First-principles data

[r2SCAN] L12 Al3V: ΔEf = -0.21 eV/atom [lab value: Al3V (I4/mmm): formation enthalpy = -111.2 kJ/mol (298 K, calorimetry)]
[r2SCAN] MoN2Ti (P-6m2, No. 187), neutral V(N) defect, N-rich: ΔEf = 1.51 eV
[r2SCAN] MgNiO2 (P4/mmm, No. 123): elongation ratio of the Wulff shape = 1.04, degree of flatness of the equilibrium particle shape = 1, relative area of the most exposed facet family in the Wulff construction = 67 %, average surface energy of the equilibrium crystal shape = 1.13 J/m², 5 nm particle formation energy = -1.996 eV/atom, sphericity of the Wulff shape = 0.81
[r2SCANh] InLu15O16Se8 (Cm, No. 8): average volume per atom = 16.2 Å³ per atom
[r2SCAN] LaBi3S6 (P21/m): average volume per atom = 26.6 Å³ per atom
[r2SCAN] O5SnTi2 (P21/m, No. 11): ΔEf = -2.74 eV/atom
[r2SCAN] BiHgTi6 (Pm-3, No. 200): average volume per atom = 18.1 Å³ per atom
[r2SCAN] Al4Fe8Tb (I4/mmm, No. 139): D_calc = 6.52 g cm⁻³, energy relative to the most stable decomposition products = 81 meV/atom, density of states at the Fermi energy = 0.60 per eV per atom
[MS2] Mg2N3Nb (C2/c, No. 15): average volume per atom = 12.2 Å³ per atom
[r2SCANh] Ba15CaO40Te8 (P1, No. 1): net spin moment = 0.00 Bohr magnetons per atom
[r2SCAN+U] AlB15Ni8O32 (P1, No. 1): D_calc = 4.43 g cm⁻³, energy relative to the most stable decomposition products = 28 meV/atom
[r2SCAN+U, quasi-harmonic to first order] F6FeMg2 (P42/mnm, No. 136): average linear thermal expansion coefficient at room temperature (r2SCAN+U) = 8.7 ppm/K, r2SCAN+U mean CLTE, 300 K to 1000 K = 10.7 ppm/K, average Grüneisen parameter at room temperature (r2SCAN+U) = 0.89, (∂p/∂T)_V (300 K, r2SCAN+U) = 2.69 MPa/K
[r2SCAN] ScWN3 (R3c), interstitial H: excess volume of the cell with one added H atom over the pristine cell = 5.5 Å³, H-induced change in net cell magnetic moment (one atom added) = 0.00 μ_B
[r2SCAN+rVV10] C2SeU2 (C2/c, No. 15): max. atomic moment = 1.75 μ_B, saturation magnetic polarisation Js = 0.00 T, spin polarization ratio at the Fermi energy (absolute value) = 0.00 %, E(lowest non-FM order) − E(FM) = -12 meV per magnetic atom
[r2SCAN+U] O23Pb8Ti8 (Pm, No. 6): ΔEf = -2.48 eV/atom
[r2SCAN] (001)-oriented CePtSi2 surface (Cmcm, No. 63): E_surf = 1.25 J/m²
[r2SCAN+rVV10] (112)-oriented AgGaSe3Zn surface (Cm, No. 8): E_surf = 0.50 J/m²
[r2SCAN+rVV10] CdMg2Se2Te (P3m1, No. 156): net spin moment = 0.00 Bohr magnetons per atom
[r2SCAN] (201)-oriented Mg2Pd5Sn surface (Pbam, No. 55): workfunction = 4.46 eV
[r2SCAN] (001)-oriented Ag4CdGe2S7 surface (Cc, No. 9): E_surf = 0.35 J/m²
[r2SCAN+rVV10] SmCrB4 (Pbam), no spin (remark: 4f levels left out): calculated band gap Eg = 0.17 eV
[r2SCAN] ScIrAs (Pnma) (remark: with spin-orbit coupling): energy relative to the most stable decomposition products = 47 meV/atom
[HSE06] CdO (Fm-3m, No. 225): calculated Eg (direct) = 2.27 eV, calculated band gap in the presence of spin-orbit coupling = 0.88 eV [lab value: smallest direct gap = 2.27 eV (cubic), optical gap = 2.1 eV (mostly optical data, may exceed electronic gap)]
[RPBE] (001)-oriented HoRh2Si2 surface (I4/mmm, No. 139): hydrogen adsorption energy calculated with the RPBE functional = -0.22 eV, RPBE-calculated adsorption energy E_ads for CO = -1.468 eV, difference in adsorption energy (H minus CO) calculated with the RPBE functional = 1.24 eV